First-principles data

monoclinic Y2C3N6 [C2/m], biaxially strained by -1.5% in the (001) plane / LDA / volume: 11.8 A^3/atom
trigonal Hf3FeMn2Sb6 [P-31m] / HSE06 / volume: 23.7 A^3/atom
CdMgAsO4F [C2/c] / SevenNet-l3i5 (machine-learned potential) / volume: 12.6 A^3/atom
R-Nb2O5 [C2/m], -2% uniaxial strain along [010] / LDA / volume: 13.9 A^3/atom; vs observed: unstrained Nb2O5 (C2/m): volume = 14.64 Å³/atom (diffraction)
rhombohedral Te2Se [R3m], P = 0.5 GPa / LDA / volume: 28.3 A^3/atom
monoclinic MoGeSi [C2/c] / PET-OMat-S (machine-learned potential) / volume: 14.5 A^3/atom
Ga3NP2 [Pmm2] / MACE-MPA-0 (machine-learned potential) / volume: 17.6 A^3/atom
trigonal KScTe2 [P-3m1] / LDA / volume: 30.1 A^3/atom
monoclinic SnSi6C [Pm], biaxially strained by -0.75% in the (100) plane / r²SCAN / volume: 18.3 A^3/atom
hexagonal Zn2Ti3Zr3Si [P-62m] / mBEEF (remark: doubtful: it relaxed to a cell whose proportions differ from the given one's by over 8%) / volume: 17.9 A^3/atom
hexagonal InScS2 [P63/mmc] / PBEsol / volume: 21.4 A^3/atom
tetragonal ZnBeTe2 [P-4m2] / r²SCAN+D3(BJ)-ATM / volume: 25.2 A^3/atom
orthorhombic NiPtSr [Imma] / PBEsol / volume: 17.8 A^3/atom
orthorhombic FeMnZrP2 [F222] / r²SCAN+rVV10 / volume: 12.8 A^3/atom
ThOsH6 [R-3m] / r²SCAN+rVV10 / volume: 8.6 A^3/atom
Bi2Se3 [P21/m] / PET-OMat-S (machine-learned potential) / volume: 33.0 A^3/atom; vs observed: Bi2Se3 (R-3m): volume = 28.38 Å³/atom (diffraction)